Simulation summary

| compound | space group | theory | volume [Å³/atom] | experiment |
|---|---|---|---|---|
| antiperovskite Ti3AlC | - | r²SCAN | 14 | - |
| gamma-tantalum oxide nitride | - | r²SCAN | 13 | volume 13.51 Å³/atom (diffraction) |
| CdSc2O4 | Pnma | r²SCAN | 13 | - |
| Ti4ZnN2 | Cmcm | r²SCAN | 12 | - |